We ran GGA-PBEsol on Al substituting for In in Ca2OsInO6 (P21/c) (1 in 4) (remark: not the ground state) and found that its maximum spin magnetic moment on a single atom is 1.493 μB.
When a (11-20)-oriented OsBaF6 surface (R-3m) (film thickness 3.8 Å) is calculated with HSE06, the maximum spin magnetic moment on a single atom is 1.244 μB.
We ran r2SCAN+rVV10 on MnZn2WO6 (R3) (remark: not the ground state) and found that its maximum spin magnetic moment on a single atom is 4.290 μB.
We ran HSE06 on NiAuBaF6 (C2) and found that its maximum spin magnetic moment on a single atom is 1.793 μB.
We ran HSE06 on the (010) surface of Rb2NaMnO4 (P21/m) (11.9 Å film) and found that its maximum spin magnetic moment on a single atom is 1.637 μB.
When a (100)-oriented SnMnTl2Te4 surface (I-42m) (film thickness 8.4 Å) is calculated with HSE06 (remark: not the ground state), the maximum spin magnetic moment on a single atom is 4.639 μB.
When monoclinic FeAsO4 is calculated with GGA-PBEsol (remark: not the ground state), the maximum spin magnetic moment on a single atom is 3.788 μB. Measurements on FeAsO4 (P21/c) find an ordered moment of 4.01 μB (for Fe, 4.2 K, time-of-flight neutron powder diffraction).
We ran GGA-PBEsol on GdO2 (C2/m) and found that its maximum spin magnetic moment on a single atom is 6.849 μB.
When UOTe (P4/nmm) is calculated with GGA-PBEsol, the maximum spin magnetic moment on a single atom is 1.659 μB. Experiment gives it an ordered moment of 2.7 μB (for U, 78 K).
When InCrO3 (Pnma) is calculated with r²SCAN (remark: not the ground state), the maximum spin magnetic moment on a single atom is 2.568 μB. Experimentally, it has an ordered moment of 2.5 μB (for Cr, 1.5 K, neutron powder diffraction).
We ran GGA-PBEsol on a (110)-oriented CrKCs2Br6 surface (Fm-3m) (film thickness 7.9 Å) and found that its maximum spin magnetic moment on a single atom is 2.834 μB.
When AlCrLa3S7 (P6_3) is calculated with GGA-PBEsol (remark: doubtful: the moment doesn't fit the electron count, so bands are partly filled on this k-mesh), the maximum spin magnetic moment on a single atom is 3.113 μB.
We ran GGA-PBEsol on the neutral point defect Va_S in AuNaS (P6_3/mmc) (supercell size: 24 atoms) and found that its maximum spin magnetic moment on a single atom is 0.001 μB.
When FeK2GeTe4 (I-42m) is calculated with r2SCAN+rVV10, the maximum spin magnetic moment on a single atom is 3.501 μB.
When Cs2RuCl6 (Fm-3m) is calculated with GGA-PBEsol, the maximum spin magnetic moment on a single atom is 1.307 μB.
When Cs2MoOF5 (I4mm) is calculated with r²SCAN, the maximum spin magnetic moment on a single atom is 0.534 μB.